Formula & Space group & Functional & Result & observed \\
\hline
Bi2GeS4 & R-3m & HSE06 hybrid DFT & theoretical minimum direct band gap 1.22 eV & - \\
CsGaSnTe₄ & P4/nbm & r²SCAN+rVV10 & theoretical minimum direct band gap 0.97 eV & - \\
SrTeO₃ & P2₁/c & r²SCANh & theoretical minimum direct band gap 4.70 eV; density 5.13 g cm⁻³; energy above the convex hull of competing phases 31 meV atom⁻¹ & SrTeO3 (phase not stated): density 4.82 g/cm³ \\
Mg₂SiSe₄ & I-4 & HSE06 hybrid DFT & theoretical minimum direct band gap 3.36 eV & - \\
Mg₂SiO₄ & I-42d & HSE06 hybrid DFT & theoretical minimum direct band gap 6.44 eV & Mg2SiO4 (forsterite, olivine, Pnma): band gap 8.8 eV (approximate) \\
In₄S₃ & C2/m & HSE06 hybrid DFT & theoretical minimum direct band gap 1.40 eV & - \\
MgZnSn₃O₈ & P6₃mc & HSE06 hybrid DFT & theoretical minimum direct band gap 3.73 eV; density 6.06 g cm⁻³; energy above the convex hull of competing phases 64 meV atom⁻¹ & - \\
NaLi₃Ag₂Sb₂ & P-4m2 & r²SCAN+rVV10 & theoretical minimum direct band gap 0.54 eV & - \\
Y₂Mo₄O₁₅ & P2₁/c & HSE06 hybrid DFT & theoretical minimum direct band gap 4.86 eV & - \\
Cu₃ZnScTe₄ & P-43m & HSE06 hybrid DFT & theoretical minimum direct band gap 2.12 eV & - \\
rocksalt AlN & - & HSE06 hybrid DFT & theoretical minimum direct band gap 7.26 eV & AlN (F-43m): smallest direct gap 5.93 eV (film, spectroscopic ellipsometry) \\
Mg2HgCdS4 & Pmn21 & HSE06 hybrid DFT & theoretical minimum direct band gap 2.69 eV & - \\